Calculated properties

Task: estimate the HSE06 result for PdAu<sub>2</sub>Zn<sub>2</sub> (R-3m) (under 1.5 GPa).
Answer: calculated band gap 0.00 eV

When SrNb2O6 (P21/c) is measured, the band gap is 4.18 eV (powder, UV-vis diffuse reflectance absorption edge).
Task: estimate the HSE06 result for SrNb2O6 (C2/m).
Answer: calculated band gap 5.21 eV

Task: estimate the HSE06 result for K4IBrCl2F4 (Amm2) (-4.5% biaxial strain in the (001) plane).
Answer: calculated band gap 3.20 eV

Q: What does AM05 give for YZrPt (P4/nmm)?
A: The calculated band gap is 0.00 eV.